{"formula": "Ga4CO4", "sg": "Cmc21, orthorhombic", "xc": "LDA", "V/N [Å3/atom]": 13}
{"formula": "Ni2SnGe3", "sg": "Pn-3m", "xc": "AM05", "V/N [Å3/atom]": 16}
{"formula": "CsRbCd2Sb2", "sg": "P4mm, tetragonal", "xc": "PET-MAD-S 1.6 (machine-learned potential)", "V/N [Å3/atom]": 36}
{"formula": "CdZn3Se3Te", "sg": "Pmm2, orthorhombic", "case": "uniaxially strained by +1.2% along [010]", "xc": "r²SCAN", "V/N [Å3/atom]": 26}
{"formula": "CsRb3K2As2", "sg": "P3m1, trigonal", "case": "uniaxially strained by -1% along [0001]", "xc": "r²SCAN", "V/N [Å3/atom]": 41}
{"formula": "K5AuI3Br", "sg": "Cm, monoclinic", "xc": "PBEsol", "V/N [Å3/atom]": 40}
{"formula": "antiperovskite Sr3SnO", "sg": "Pm-3m", "case": "+0.8% uniaxial strain along [001]", "xc": "HSE12", "V/N [Å3/atom]": 27}
{"formula": "Zr2P2TeSe", "sg": "Imm2, orthorhombic", "xc": "r²SCAN", "V/N [Å3/atom]": 21}
{"formula": "wurtzite cadmium selenide", "sg": "P63mc, hexagonal", "case": "uniaxially strained by -1.5% along [11-20]", "xc": "PBEsol", "V/N [Å3/atom]": 28, "experiment": "unstrained CdSe (P63mc): volume = 28.05 Å³/atom (diffraction)"}
{"formula": "Y2LuAlS6", "sg": "R3, rhombohedral", "xc": "r²SCAN+D3(BJ)", "V/N [Å3/atom]": 22}
{"formula": "In4AsSb3", "sg": "Pmm2, orthorhombic", "case": "-2% (001) biaxial strain", "xc": "HSE06", "V/N [Å3/atom]": 33}
{"formula": "IrSnTe", "sg": "P21/c, monoclinic", "case": "-4.5% (001) biaxial strain", "xc": "PET-OMat-S (machine-learned potential)", "V/N [Å3/atom]": 22}
{"formula": "HfPdAgAl", "sg": "F-43m, cubic", "xc": "rMS-RPBEl", "V/N [Å3/atom]": 17}
{"formula": "Sn3Pb3C4Ge2", "sg": "Cm", "xc": "HSE06", "V/N [Å3/atom]": 21}
{"formula": "In4PAsSb2", "sg": "R3m", "xc": "LDA", "V/N [Å3/atom]": 30}
{"formula": "InGa5As6", "sg": "P31m, trigonal", "case": "uniaxially strained by -1.5% along [11-20]", "xc": "HSE06", "V/N [Å3/atom]": 24}
{"formula": "cubic inverse perovskite Ca3GeO", "case": "at 2 GPa", "xc": "r²SCAN", "V/N [Å3/atom]": 20, "experiment": "Ca3GeO (Pm-3m) at ambient pressure: volume = 21.14 Å³/atom (diffraction)"}
{"formula": "HfZrGe2O8", "sg": "I-4m2", "case": "-0.8% biaxial strain in the (100) plane", "xc": "PBEsol", "V/N [Å3/atom]": 12}
{"formula": "MgMoN2", "sg": "P63/mmc, hexagonal", "xc": "r²SCAN+SOC", "V/N [Å3/atom]": 10, "experiment": "volume = 9.68 Å³/atom (298 K, diffraction)"}
{"formula": "CsRb3K2Tl2Te4", "sg": "Pm", "xc": "PBE0-1/3", "V/N [Å3/atom]": 48}
{"formula": "La3In2", "sg": "Immm, orthorhombic", "xc": "SG4", "V/N [Å3/atom]": 31}
{"formula": "CsRbPb2Br6", "sg": "Pmn21, orthorhombic", "xc": "PBEsol", "V/N [Å3/atom]": 36}
{"formula": "Cs2AuI", "sg": "R3m, rhombohedral", "xc": "r²SCAN", "V/N [Å3/atom]": 53}
{"formula": "SnCd4Se2Te3", "sg": "R3m", "xc": "PET-OMAD-S (machine-learned potential)", "V/N [Å3/atom]": 26}
{"formula": "InGaPAs", "sg": "R3m, rhombohedral", "case": "-4.5% (0001) biaxial strain", "xc": "r²SCAN", "V/N [Å3/atom]": 23}
{"formula": "ZrTi2SnS8", "sg": "P2/m, monoclinic", "case": "-0.75% (001) biaxial strain", "xc": "GFN1-xTB (tight binding)", "remark": "doubtful: it relaxed to a cell whose proportions differ from the given one's by over 8%", "V/N [Å3/atom]": 18}
{"formula": "Ta2TiMoP4", "sg": "Pmm2, orthorhombic", "xc": "r²SCAN", "V/N [Å3/atom]": 15}
{"formula": "Ba2PbF6", "sg": "Immm", "case": "-0.8% biaxial strain in the (010) plane", "xc": "HSE06", "V/N [Å3/atom]": 19}
{"formula": "CuRhSe2", "sg": "R-3m, rhombohedral", "xc": "PBEsol", "V/N [Å3/atom]": 17}
{"formula": "Mg2SeTe", "sg": "R3m", "xc": "r²SCAN", "V/N [Å3/atom]": 30}
{"formula": "In2Ga2S3Se", "sg": "Cm, monoclinic", "case": "+2% (100) biaxial strain", "xc": "r²SCAN+D3(BJ)", "V/N [Å3/atom]": 25}
{"formula": "ZrAu2Al", "sg": "Immm, orthorhombic", "xc": "PBEsol", "V/N [Å3/atom]": 18}